Computed values

DFT-PBEsol gives KLaS₂ (potassium lanthanum sulfide) (#166) a lattice parameter along the a axis of 4.242 Å, a lattice constant c of 21.66 Å, a ρ of 3.574 g/cm3 and a mean distance to the closest neighbouring atom of 2.966 Å. Experiment gives KLaS2 (R-3m) a = 4.265 Å (X-ray diffraction).
DFT-PBEsol gives TiSiC₂ (#115) a lattice parameter along the a axis of 3.178 Å, a lattice constant c of 4.607 Å, a ρ of 3.568 g/cm3 and a mean distance to the closest neighbouring atom of 1.937 Å.
DFT-PBEsol predicts that cooperite (platinum(II) sulfide) (-1% biaxial strain in the (001) plane) has a lattice parameter along the a axis of 3.435 Å, a lattice constant c of 6.120 Å, a ρ of 10.45 g/cm3, a mean distance to the closest neighbouring atom of 2.300 Å, a shortest Pt nearest-neighbour distance of 2.300 Å and a distance from platinum to the furthest atom in its first coordination sphere of 2.300 Å. When unstrained PtS (cooperite, P42/mmc) is measured, a = 3.47, c = 6.1 Å. When unstrained PtS (tetragonal, P42/mmc) is measured, the density is 10.25 g/cm³ (298 K).
DFT-PBEsol gives MoAlB MAB phase a lattice parameter along the a axis of 3.189 Å, a b-axis length of 13.97 Å, a lattice constant c of 3.092 Å, a ρ of 6.447 g/cm3 and a mean distance to the closest neighbouring atom of 2.150 Å. In experiments on it, a = 3.212, b = 13.985, c = 3.102 Å (diffraction, on the paper's own axes) and the density is 6.373 g/cm³.
DFT-PBEsol gives CdZnS2 (P-4m2) (+2.4% biaxial strain in the (001) plane) a lattice parameter along the a axis of 4.022 Å, a lattice constant c of 5.470 Å, a ρ of 4.540 g/cm3, a mean distance to the closest neighbouring atom of 2.394 Å, a shortest Cd nearest-neighbour distance of 2.516 Å and a distance from cadmium to the furthest atom in its first coordination sphere of 2.516 Å.
DFT-PBEsol predicts that rock-salt magnesium oxide (+1% biaxial strain in the (111) plane) has a lattice parameter along the a axis of 4.233 Å, a ρ of 3.530 g/cm3, a mean distance to the closest neighbouring atom of 2.116 Å, a shortest O nearest-neighbour distance of 2.116 Å, a distance from oxygen to the furthest atom in its first coordination sphere of 2.116 Å and a strain perpendicular to the (111) plane of -0.359 %. In the lab, unstrained MgO (NaCl type, Fm-3m) shows a = 4.21 Å (273 K, regression of lattice parameter data, value at 0 C). In the lab, unstrained MgO (periclase, cubic, Fm-3m) shows a density of 3.6 g/cm³.
DFT-PBEsol predicts that wurtzite ZnTe (P63mc) has a lattice parameter along the a axis of 4.280 Å, a lattice constant c of 7.047 Å, a ρ of 5.732 g/cm3, a mean distance to the closest neighbouring atom of 2.627 Å, a shortest Zn nearest-neighbour distance of 2.627 Å and a distance from zinc to the furthest atom in its first coordination sphere of 2.632 Å. Experimentally, it has a = 4.31, c = 7.09 Å (hexagonal high-temperature form, high-temperature form, above 430 C). Experimentally, ZnTe (zincblende, F-43m) has a density of 5.72 g/cm³ (300 K).
DFT-PBEsol predicts that ordered Ga₀.₅Al₀.₅P (#156) (+1% biaxial strain in the (0001) plane) has a lattice parameter along the a axis of 3.885 Å, a lattice constant c of 6.305 Å, a ρ of 3.196 g/cm3, a mean distance to the closest neighbouring atom of 2.372 Å, a shortest Al nearest-neighbour distance of 2.373 Å and a distance from aluminum to the furthest atom in its first coordination sphere of 2.378 Å.
DFT-PBEsol predicts that beta-molybdenum monoboride (#63) has a lattice parameter along the a axis of 3.131 Å, a b-axis length of 8.461 Å, a lattice constant c of 3.069 Å, a ρ of 8.721 g/cm3 and a mean distance to the closest neighbouring atom of 2.074 Å. When it is measured, a = 3.142, b = 8.496, c = 3.072 Å (on the paper's own axes) and the density is 8.4 g/cm³ (β).
DFT-PBEsol gives rock-salt SrS (Fm-3m) (at 4 GPa) a lattice parameter along the a axis of 5.848 Å, a ρ of 3.975 g/cm3, a mean distance to the closest neighbouring atom of 2.924 Å, a shortest Sr nearest-neighbour distance of 2.924 Å, a distance from strontium to the furthest atom in its first coordination sphere of 2.924 Å and a volumetric strain of -6.306 %. When SrS (Fm-3m) at ambient pressure is measured, a = 6.02 Å (298 K) and the density is 3.643 g/cm³.
DFT-PBEsol gives B6O (R-3m) a lattice parameter along the a axis of 5.370 Å, a lattice constant c of 12.26 Å, a ρ of 2.631 g/cm3, a mean distance to the closest neighbouring atom of 1.575 Å, a shortest O nearest-neighbour distance of 1.487 Å and a distance from oxygen to the furthest atom in its first coordination sphere of 1.487 Å. In experiments on it, a = 5.385, c = 12.32 Å (rhombohedral, alpha-boron related, hexagonal setting, powder X-ray diffraction) and the density is 2.601 g/cm³.
DFT-PBEsol gives C54 TiSi2 (Fddd) (-1.5% uniaxial strain along [010]) a lattice parameter along the a axis of 4.764 Å, a b-axis length of 8.055 Å, a lattice constant c of 8.513 Å, a ρ of 4.231 g/cm3, a mean distance to the closest neighbouring atom of 2.523 Å and a shortest Si nearest-neighbour distance of 2.516 Å. As measured, TiSi2 (Fddd) has a = 4.8, b = 8.268, c = 8.552 Å (diffraction, on the paper's own axes). As measured, unstrained TiSi2 (Fddd) has a density of 4.07 g/cm³.
DFT-PBEsol predicts that greenockite (cadmium sulphide) has a lattice parameter along the a axis of 4.130 Å, a lattice constant c of 6.721 Å, a ρ of 4.833 g/cm3, a mean distance to the closest neighbouring atom of 2.525 Å, a shortest S nearest-neighbour distance of 2.525 Å and a distance from sulfur to the furthest atom in its first coordination sphere of 2.530 Å. When it is measured, a = 4.14, c = 6.71 Å (hexagonal) and the density is 4.8261 g/cm³ (greenockite, X-ray).
DFT-PBEsol gives B11 ZrAg (#129) a lattice parameter along the a axis of 3.449 Å, a lattice constant c of 6.516 Å, a ρ of 8.532 g/cm3, a mean distance to the closest neighbouring atom of 2.879 Å, a shortest Zr nearest-neighbour distance of 2.905 Å and a distance from zirconium to the furthest atom in its first coordination sphere of 3.458 Å. In experiments on it, a = 3.468, c = 6.603 Å (diffraction).
DFT-PBEsol predicts that rock-salt sodium chloride has a lattice parameter along the a axis of 5.608 Å, a ρ of 2.200 g/cm3, a mean distance to the closest neighbouring atom of 2.804 Å and an avg. distance from Cl to its 6 NNs of 2.804 Å. Experimentally, NaCl (Fm-3m) has a = 5.628 Å (rock salt, native rock salt, trace KCl) and a density of 2.17 g/cm³ (rock salt).
DFT-PBEsol predicts that ordered Ge₀.₅Si₀.₅C (#160) has a lattice parameter along the a axis of 3.147 Å, a lattice constant c of 16.15 Å, a ρ of 4.486 g/cm3, a mean distance to the closest neighbouring atom of 1.764 Å, a shortest C nearest-neighbour distance of 1.580 Å and a distance from carbon to the furthest atom in its first coordination sphere of 1.580 Å.
DFT-PBEsol gives Ga₂AlN₃ (#156) a lattice parameter along the a axis of 3.152 Å, a lattice constant c of 7.719 Å, a ρ of 5.212 g/cm3 and a mean distance to the closest neighbouring atom of 1.918 Å.
DFT-PBEsol predicts that zinc-blende mercury sulfide has a lattice parameter along the a axis of 5.889 Å, a ρ of 7.566 g/cm3, a mean distance to the closest neighbouring atom of 2.550 Å and an avg. distance from S to its 4 NNs of 2.550 Å. In experiments on HgS (F-43m), a = 5.85 Å (cF8) and the density is 7.7 g/cm³ (zincblende, 300 K).
DFT-PBEsol predicts that rosiaite-type lead metaantimonate (at 6 GPa) has a lattice parameter along the a axis of 5.295 Å, a lattice constant c of 5.136 Å, a ρ of 7.279 g/cm3, a mean distance to the closest neighbouring atom of 2.050 Å, a shortest Pb nearest-neighbour distance of 2.483 Å and a distance from lead to the furthest atom in its first coordination sphere of 2.483 Å. Experimentally, PbSb2O6 (P-31m) at ambient pressure has a = 5.295, c = 5.372 Å (diffraction).
DFT-PBEsol predicts that Pt₂Al₃ (#164) (+3% biaxial strain in the (0001) plane) has a lattice parameter along the a axis of 4.333 Å, a lattice constant c of 5.091 Å, a ρ of 9.448 g/cm3, a mean distance to the closest neighbouring atom of 2.513 Å, a shortest Al nearest-neighbour distance of 2.483 Å and a distance from aluminum to the furthest atom in its first coordination sphere of 3.076 Å. When unstrained Pt2Al3 (Ni2Al3 type, P-3m1) is measured, a = 4.207, c = 5.173 Å (powder XRD with LaB6 standard). When unstrained Pt2Al3 (phase not stated) is measured, the density is 9.862 g/cm³ (phase stable below 1794 K, X-ray).
DFT-PBEsol gives MgNi2Sn (Fm-3m) a lattice parameter along the a axis of 6.092 Å, a ρ of 7.648 g/cm3 and a mean distance to the closest neighbouring atom of 2.638 Å. Experiment gives it a = 6.1 Å (L2_1).
DFT-PBEsol gives Ga₂NP (#26) a lattice parameter along the a axis of 3.504 Å, a b-axis length of 6.080 Å, a lattice constant c of 5.744 Å, a ρ of 5.005 g/cm3 and a mean distance to the closest neighbouring atom of 2.067 Å.
DFT-PBEsol predicts that magnesium aluminate spinel has a lattice parameter along the a axis of 8.106 Å, a ρ of 3.549 g/cm3, a mean distance to the closest neighbouring atom of 1.926 Å and an avg. distance from Mg to its 4 NNs of 1.944 Å. When MgAl2O4 (Fd-3m) is measured, a = 8.08 Å and the density is 3.55 g/cm³ (spinel).
DFT (r2SCAN) predicts that SiO₂ (silica) (#9) (at 9 GPa) has a lattice parameter along the a axis of 4.764 Å, a b-axis length of 7.776 Å, a lattice constant c of 7.731 Å, a ρ of 2.804 g/cm3, a mean distance to the closest neighbouring atom of 1.595 Å and a shortest O nearest-neighbour distance of 1.585 Å. Measurements on SiO2 (Cc) find a = 18.54, b = 4.99, c = 23.83 Å (X-ray diffraction, on the paper's own axes). Measurements on SiO2 (tridymite (monoclinic), Cc) at ambient pressure find a density of 2.27 g/cm³.